Calculated properties

silicon dioxide (space group I4_1/amd) by PBEsol+D3 -> formation energy -2.85 eV/atom [lab value: SiO2 (α quartz, P3121): formation enthalpy -911 kJ/mol (298.15 K)]
Cs2HfCl3I3 (space group R3m) by GGA-PBEsol -> hole mass (harmonic mean over directions) 0.681 m_e
cubic perovskite PTO, optimization started from an orthorhombic Pmmm cell by r2SCAN meta-GGA -> volume 12.2 Å³/atom [lab value: PbTiO3 (P4mm): volume 12.68 Å³/atom (298 K, diffraction)]
Hf2TaS3Se3 (space group P3m1) by r²SCAN+rVV10 (remark: doubtful: it includes the strain energy of another functional's geometry) -> formation energy -1.47 eV/atom
ordered Ge0.25Si0.75O2 (space group Immm) by PET-OMat-S (machine-learned potential) -> volume 8.5 Å³/atom
Ni3AgIn6 (space group P3m1), -2.4% equibiaxial strain in (11-20) by GGA-PBEsol -> volume 17.9 Å³/atom
ordered InP0.5As0.5 (space group Cm) by GGA-PBE -> volume 28.0 Å³/atom
PZO (space group Pm-3m), external pressure of 5 GPa by BLYP (remark: without LO-TO splitting) -> highest zone-center phonon 538 cm-1
BaGeO2, isolated sheet, cell parameters taken from PbGeO2 by WC -> ionization potential 3.00 eV
sulvanite-type copper niobium sulfide by GGA-PBE -> volume 21.4 Å³/atom [lab value: volume 20.80 Å³/atom (294 K, diffraction)]
tungsten dinitride (space group Fd-3m), uniaxial strain ε = +1.5% along [001] by GGA-PBEsol -> energy relative to the unstrained cell 1.046 meV/atom, uniaxial stress, positive in tension 0.901 GPa
WMo3 (space group R-3m) by GGA-PBEsol -> density of states within about 0.2 eV of the Fermi level 0.573 states/eV per atom, mean Fermi velocity 7.631 10⁵ m/s, Drude plasma energy (mean over directions) 8.301 eV, Drude plasma energy (in the basal plane) 8.283 eV, Drude plasma energy (along c) 8.337 eV, resistivity times mean free path, ρλ (mean over directions) 6.554 10⁻¹⁶ Ω m²
vacancy-ordered double perovskite cesium zirconium iodide, +0.8% equibiaxial strain in (001) by PET-OMAD-S (machine-learned potential) -> energy relative to the unstrained cell 0.269 meV/atom, mean in-plane stress, positive in tension 0.123 GPa
bismuth selenoiodide (space group Pnma), uniaxially strained by +1.6% along [010], zero transverse strain by DFT-LDA -> computed smallest direct gap 1.305 eV [lab value: BiSeI (Pnma): smallest direct gap 1.39 eV (film, room-temperature photoluminescence peak)]
HfSn3O8 (space group I-42m) by HSE06 hybrid DFT -> computed band gap 3.39 eV
ordered Sn0.5Si0.5O2 (space group F-43m) by GGA-PBE -> mean electronic relative permittivity 2.229
fluorite-type CoSi2 (space group Fm-3m) by PET-OMat-S (machine-learned potential) -> volume 12.8 Å³/atom [lab value: volume 12.87 Å³/atom (diffraction)]
NbMoS4 (space group R3m) by r²SCAN+rVV10 -> density of states within about 0.2 eV of the Fermi level 0.404 states/eV per atom
Fe5NiSnGe (space group Amm2) by GGA-PBEsol -> magnetic moment 1.44 μB/atom
Ti3CN2 (space group P-3m1), +1.5% equibiaxial strain in (11-20) by GGA-PBE -> energy relative to the unstrained cell 7.578 meV/atom, mean in-plane stress, positive in tension 8.114 GPa
Ti2NbN2 (space group R3m) by PET-OMAD-S (machine-learned potential) -> shear modulus (Hill average) 90.53 GPa, Young's modulus (Hill average) 238.7 GPa, elastic constant C11 381.9 GPa, elastic constant C12 114.4 GPa, elastic constant C13 156.6 GPa, elastic constant C33 351.0 GPa
GeSiAs2O (space group Cc), ε_biax = -3.6% in the (100) plane, all other strains zero by GGA-PBEsol -> hole mass (harmonic mean over directions) 0.387 m_e, energy relative to the unstrained cell 10.09 meV/atom, mean in-plane stress, positive in tension -2.329 GPa
ordered Sn0.125Si0.875C (space group P3m1), -0.8% equibiaxial strain in (0001) by r2SCAN meta-GGA -> lattice constant a 3.112 Å, lattice constant c 20.68 Å, density 3.938 g/cm³, mean distance to the nearest neighbour 1.892 Å, shortest distance from C to its first shell of neighbours 1.842 Å, longest distance from C to its first shell of neighbours 2.034 Å
K2RbBiBr6 (space group Fm-3m) by GGA-PBEsol -> volume 43.0 Å³/atom